At the PBEsol level, PrSF in #129 shows a wavenumber of the lowest-lying optical phonon at the Brillouin zone centre (negative if imaginary) of 87.45 1/cm.

According to r2SCAN, Lu2S3 in R-3 has a wavenumber of the lowest-lying optical phonon at the Brillouin zone centre (negative if imaginary) of 71.58 1/cm, an average high-frequency dielectric constant of 5.492, a long-wavelength index of refraction (isotropic average) of 2.344 and a refractive index difference ne − no of -0.123.

According to PBEsol+D3(BJ), LaLiO2 in R-3m has a wavenumber of the lowest-lying optical phonon at the Brillouin zone centre (negative if imaginary) of 149.0 1/cm.

According to PET-MAD-S 1.6 (machine-learned potential), VRu2Zn in #123 (under uniaxial strain of -1.5% in the [110] direction) has a wavenumber of the lowest-lying optical phonon at the Brillouin zone centre (negative if imaginary) of 119.9 1/cm.

According to r2SCAN, NaLuO2 in #194 (at 2 GPa) has a wavenumber of the lowest-lying optical phonon at the Brillouin zone centre (negative if imaginary) of 36.74 1/cm, an average high-frequency dielectric constant of 3.431, a long-wavelength index of refraction (isotropic average) of 1.852 and a refractive index difference ne − no of -0.231.

According to r2SCAN, GaAlBAs3 in #156 (at 2.5 GPa) has a wavenumber of the lowest-lying optical phonon at the Brillouin zone centre (negative if imaginary) of 62.39 1/cm, a lattice thermal conductivity at room temperature, averaged over x, y and z of 32.74 W/(m K), a phonon thermal conductivity perpendicular to the c-axis at room temperature of 35.82 W/(m K), a lattice thermal conductivity in the c direction at room temperature of 26.57 W/(m K) and a κl,avg (300 K, no isotope scattering) of 33.31 W/(m K).

According to r2SCAN, NaBaLaI6 in P3 has a wavenumber of the lowest-lying optical phonon at the Brillouin zone centre (negative if imaginary) of 42.62 1/cm.

According to LDA, SnCl2 in #12 ((100) biaxial strain, ε = +2.4%) has a wavenumber of the lowest-lying optical phonon at the Brillouin zone centre (negative if imaginary) of 34.19 1/cm.

According to r2SCAN, Na3Sr3AsSb2 in P-62m has a wavenumber of the lowest-lying optical phonon at the Brillouin zone centre (negative if imaginary) of 85.06 1/cm.

At the LDA level, ZnN2F2 in C2/m shows a wavenumber of the lowest-lying optical phonon at the Brillouin zone centre (negative if imaginary) of 74.64 1/cm.

According to PET-MAD-S 1.6 (machine-learned potential), Ga5As4Sb in #119 has a wavenumber of the lowest-lying optical phonon at the Brillouin zone centre (negative if imaginary) of 55.85 1/cm.

According to r2SCAN, SrCaPd2Ga2 in #164 (lattice fixed to that of SrCaAu2Ga2) has a wavenumber of the lowest-lying optical phonon at the Brillouin zone centre (negative if imaginary) of 56.92 1/cm.

According to MACE-MPA-0 (machine-learned potential), Ni3C in R-3c (+2.4% biaxial strain in the (0001) plane, other dimensions held) has a wavenumber of the lowest-lying optical phonon at the Brillouin zone centre (negative if imaginary) of 110.5 1/cm.

According to PBEsol, CdSc3C in Pm-3m has a wavenumber of the lowest-lying optical phonon at the Brillouin zone centre (negative if imaginary) of 123.2 1/cm.

According to PBEsol, MgZn2O3 in #71 has a wavenumber of the lowest-lying optical phonon at the Brillouin zone centre (negative if imaginary) of 137.9 1/cm, a lattice thermal conductivity at room temperature, averaged over x, y and z of 11.17 W/(m K) and a κl,avg (300 K, no isotope scattering) of 11.32 W/(m K).

At the vdW-DF2 level, TaNbCo3Ag in #160 shows a wavenumber of the lowest-lying optical phonon at the Brillouin zone centre (negative if imaginary) of -79.43 1/cm.

According to r2SCAN, Sn3Pb3Si2 in P3m1 (+1% biaxial strain in the (0001) plane) has a wavenumber of the lowest-lying optical phonon at the Brillouin zone centre (negative if imaginary) of 20.12 1/cm.

According to PET-OMat-S (machine-learned potential), SrPtZn2 in #160 has a wavenumber of the lowest-lying optical phonon at the Brillouin zone centre (negative if imaginary) of 69.90 1/cm.

According to r2SCAN, InGeSb in #198 has a wavenumber of the lowest-lying optical phonon at the Brillouin zone centre (negative if imaginary) of 18.69 1/cm.

At the r2SCAN level, HfZrO4 in #65 shows a wavenumber of the lowest-lying optical phonon at the Brillouin zone centre (negative if imaginary) of 113.8 1/cm, a lattice thermal conductivity at room temperature, averaged over x, y and z of 20.98 W/(m K) and a κl,avg (300 K, no isotope scattering) of 21.19 W/(m K).

According to PBEsol, AlN (under uniaxial strain of +1% in the [0001] direction) has a wavenumber of the lowest-lying optical phonon at the Brillouin zone centre (negative if imaginary) of 232.4 1/cm, a lattice thermal conductivity at room temperature, averaged over x, y and z of 293.5 W/(m K), a phonon thermal conductivity perpendicular to the c-axis at room temperature of 305.6 W/(m K), a lattice thermal conductivity in the c direction at room temperature of 269.3 W/(m K) and a κl,avg (300 K, no isotope scattering) of 293.8 W/(m K). Experiment gives unstrained AlN (P63mc) a thermal conductivity of 316 W/(m K) (single crystal, 295 K) and a thermal conductivity of 170 W/(m K) (manufacturer's data). Experiment gives unstrained AlN (wurtzite, P63mc) a thermal conductivity of 2.85 W/(cm K) (300 K, highest measured value).

At the PBEsol level, TaNi6Cd in #123 shows a wavenumber of the lowest-lying optical phonon at the Brillouin zone centre (negative if imaginary) of 112.1 1/cm, a ρab (phonon-limited, 300 K) of 14.11 micro-ohm cm, a ρph(300 K) along c of 33.26 micro-ohm cm, an electron-phonon coupling parameter of 0.122 and a mean free path le of conduction electrons at room temperature of 11.80 nm.

At the r2SCAN level, Ir5Pt3 in #123 (at 5 GPa) shows a wavenumber of the lowest-lying optical phonon at the Brillouin zone centre (negative if imaginary) of 51.51 1/cm.

At the r2SCAN level, tetragonal double perovskite Sr2CdWO6 (at 6 GPa) shows a wavenumber of the lowest-lying optical phonon at the Brillouin zone centre (negative if imaginary) of -71.45 1/cm, an average high-frequency dielectric constant of 4.344, a long-wavelength index of refraction (isotropic average) of 2.084 and a refractive index difference ne − no of 0.013.

At the MEAM (force field) level, Cr2Mn in #63 ((010) biaxial strain, ε = +1.6%) shows a wavenumber of the lowest-lying optical phonon at the Brillouin zone centre (negative if imaginary) of 103.3 1/cm.

At the PBEsol+SOC level, CsPbCO3F in P-6m2 (+1.5% biaxial strain in the (0001) plane) shows a wavenumber of the lowest-lying optical phonon at the Brillouin zone centre (negative if imaginary) of -53.03 1/cm.

According to PBEsol+D4, Mg3HgS4 in #215 ((110) biaxial strain, ε = +1%) has a wavenumber of the lowest-lying optical phonon at the Brillouin zone centre (negative if imaginary) of 53.54 1/cm, an average high-frequency dielectric constant of 5.150 and a long-wavelength index of refraction (isotropic average) of 2.269.

At the PET-MAD-S 1.6 (machine-learned potential) level, RbBrF in #139 shows a wavenumber of the lowest-lying optical phonon at the Brillouin zone centre (negative if imaginary) of 43.92 1/cm.

According to PBEsol, BaBiO2I in I4mm (+2.25% shear strain between [100] and [001]) has a wavenumber of the lowest-lying optical phonon at the Brillouin zone centre (negative if imaginary) of 53.87 1/cm, an average high-frequency dielectric constant of 5.881 and a long-wavelength index of refraction (isotropic average) of 2.425.

At the PET-OMat-S (machine-learned potential) level, MgTiRu2 in P4/mmm shows a wavenumber of the lowest-lying optical phonon at the Brillouin zone centre (negative if imaginary) of 133.7 1/cm.

At the HSE06 level, TiHfO4 in I41/a (on the lattice of TiGeO4) shows a wavenumber of the lowest-lying optical phonon at the Brillouin zone centre (negative if imaginary) of 59.32 1/cm.

At the SevenNet-0 (machine-learned potential) level, Sr2AgCuAs2 in #187 shows a wavenumber of the lowest-lying optical phonon at the Brillouin zone centre (negative if imaginary) of 57.00 1/cm.